{"formula": "lithium strontium hexafluoroaluminate (LiSrAlF6)", "sg": "P-31c", "xc": "AM05", "calculated bandgap [eV]": 7.53, "lab value": "optical gap 10.4 eV (optical absorption edge)"}
{"formula": "Al2Fe3Si4", "sg": "Cmcm", "xc": "DFT (PBEsol)", "cell volume per atom [Å3/atom]": 12.2, "lab value": "volume 12.81 Å³/atom (293 K, diffraction)"}
{"formula": "MnGa4", "sg": "Im-3m", "xc": "revPBE", "length of lattice vector a [Å]": 5.637, "lab value": "a = 5.596 Å (cubic PtHg4 type, 300 K, powder X-ray diffraction)"}
{"formula": "huntite-type gadolinium ferroborate", "case": "based on the r²SCAN + U crystal structure", "xc": "CAM-B3LYP", "calculated bandgap [eV]": 6.94}